Simulation summary

With LDA, we obtain for HfSn2S6 (C2/m) a calculated widest band gap in the vicinity of the Fermi level of 0.267 eV and a calculated energy of the lowest unoccupied state relative to the highest occupied state of 0.267 eV.

Calculations on a Sn_Zr center in ZrTi2N3 (P-3m1) (1-in-4 replacement) with PBE yield a substitution energy E_sub of 6.33 eV.

With PBEsol, we obtain for the (11-20) surface of tungsten phosphide (P-6m2) (d_slab = 9.6 Å) an average DOS within approximately ±0.2 eV of the Fermi level of 0.720 states/eV per atom.

Calculations on Pt2AuGa3 (C2) with RPBE (remark: doubtful: the k-mesh, or the interpolation on it, may be too coarse) yield an average DOS within approximately ±0.4 eV of the Fermi level of 0.343 states/eV per atom.

Calculations on Pt2Si3 (P63/mmc) with r2SCAN yield an average DOS within approximately ±0.4 eV of the Fermi level of 0.248 states/eV per atom.

With PBEsol, we obtain for the (11-20) surface of ordered Ga0.6Al0.4P (R3m) (d_slab = 7.7 Å) a calculated Eg of 1.16 eV.

Calculations on the (001) surface of AlAs (Pa-3) (10.4 Å film) with LDA (remark: doubtful: it includes the strain energy of another functional's geometry) yield a surface formation energy of 0.68 J/m^2.

With HSE06, we obtain for the (100) surface of ordered Si0.5Ge0.5 (Pnma) (16.3 Å film with H-terminated surfaces) a calculated smallest direct gap of 1.151 eV.

Calculations on the (100) surface of Fe2Co5 (C2/m) (8.1 Å film) with PBEsol yield a work function of 4.57 eV.

With LAK, we obtain for the (11-20) surface of ordered In0.2Ga0.8P (R3m) (d_slab = 5.9 Å) (remark: doubtful: it includes the strain energy of another functional's geometry) a surface formation energy of 0.87 J/m^2.

With PBEsol, we obtain for a sheet of Bi4Sb2Te9 an E_vac − E_VBM of 5.16 eV.

Calculations on a Sc_Hf center in HfNbS4 (P-3m1) (1-in-4 replacement) with PET-OMAD-S (machine-learned potential) (remark: doubtful: it includes the strain energy of another functional's geometry) yield a substitution energy E_sub of 0.26 eV.

Calculations on ordered Cs0.25K0.75Cl (R-3m) with PBE yield a length of lattice vector a of 4.609 Å, a c lattice constant of 45.50 Å, a density ρ of 2.333 g/cm³, a mean nearest-neighbour (NN) spacing of 3.239 Å and a shortest interatomic distance of 3.209 Å.

Calculations on the (0001) surface of CoNi2 (P-3m1) (d_slab = 18.0 Å) with LDA yield an average DOS within approximately ±0.2 eV of the Fermi level of 1.221 states/eV per atom, a DOS spin polarization near EF of -73.01 % and a largest on-site spin moment of 1.596 Bohr magnetons.

Calculations on a neutral N_i center in gallium nitride (in the nitrogen-rich limit, using a cell of 36 atoms) with LDA (remark: doubtful: it includes the strain energy of another functional's geometry) yield an E_f of 4.07 eV.

Calculations on the (111) surface of β-lead fluoride (d_slab = 6.8 Å) with LDA (remark: doubtful: it includes the strain energy of another functional's geometry) yield a surface formation energy of 0.30 J/m^2.

With PBE+D3(BJ), we obtain for a 2D form of Hf2ZrS3Se3 (Cm) (thickness 1 layer) a mean nearest-neighbour (NN) spacing of 2.586 Å, a separation of the outermost nuclei along the surface normal of 3.229 Å, a length of lattice vector a of 3.684 Å and a unit-cell parameter b of 19.11 Å.

Calculations on the (100) surface of NaAlGe (P4/nmm) (d_slab = 6.3 Å) with PBEsol (remark: doubtful: it includes the strain energy of another functional's geometry) yield a surface formation energy of 0.69 J/m^2.

Calculations on the (11-20) surface of wurtzite gallium arsenide (d_slab = 12.0 Å) with PBE+D3(BJ) yield a calculated smallest direct gap of 1.248 eV. Measurements on bulk GaAs (zincblende, F-43m) find a band gap of 1.42 eV (300 K, spectroscopic ellipsometry).

Calculations on LaRuSi (P4/nmm) with PBEsol yield an average DOS within approximately ±0.4 eV of the Fermi level of 0.679 states/eV per atom.

Calculations on CoAuIn4 (R-3m) with r2SCAN yield an average DOS within approximately ±0.2 eV of the Fermi level of 0.579 states/eV per atom.

With PBEsol, we obtain for the (110) surface of D03 triiron aluminide (d_slab = 4.0 Å) a surface formation energy of 2.43 J/m^2.

Calculations on a thin (111)-oriented layer of molybdenum (t ≈ 13 Å, outermost Mo atoms replaced with Nb) with PW91 yield a calculated Eg of 0.00 eV.

Calculations on the (100) surface of NbPSe (Immm) (5.1 Å film) with PBE (remark: doubtful: it includes the strain energy of another functional's geometry) yield a surface formation energy of 1.17 J/m^2.

Calculations on the (10-10) surface of stage-1 LiC6 (d_slab = 11.2 Å) with r2SCAN yield a work function of 5.62 eV.

With SevenNet-l3i5 (machine-learned potential), we obtain for MoP (P-6m2) a ΔHf of -0.71 eV per atom.

With LDA, we obtain for a Si_P center in γ-Ca3P2O8 (x_Si = 25%) a calculated widest band gap in the vicinity of the Fermi level of 5.352 eV and a calculated energy of the lowest unoccupied state relative to the highest occupied state of 0.000 eV.

With PBE, we obtain for the (100) surface of TiGeSi (C2/c) (d_slab = 6.4 Å) (remark: doubtful: it includes the strain energy of another functional's geometry) a surface formation energy of 1.57 J/m^2.

Calculations on the (100) surface of PdNiGe2 (Pmn21) (3.5 Å film) with r2SCAN yield a surface formation energy of 1.15 J/m^2.

With PBE+D3(BJ), we obtain for a 2D form of ordered WS1.5Se0.5 (Cm) (3L) a direction-averaged hole mass mh (harmonic mean) of 0.791 m_e.

With PBE, we obtain for NiCuAl2 (P4/mmm) a length of lattice vector a of 2.925 Å, a c lattice constant of 5.913 Å, a density ρ of 5.782 g/cm³, a mean nearest-neighbour (NN) spacing of 2.524 Å and a shortest interatomic distance of 2.505 Å.

With r2SCAN, we obtain for tungsten diselenide (P63/mmc) (-1.2% biaxial strain in the (0001) plane) a calculated widest band gap in the vicinity of the Fermi level of 1.016 eV and a calculated energy of the lowest unoccupied state relative to the highest occupied state of 1.016 eV. In the lab, unstrained WSe2 (P63/mmc) shows a band gap of 1.2 eV (indirect).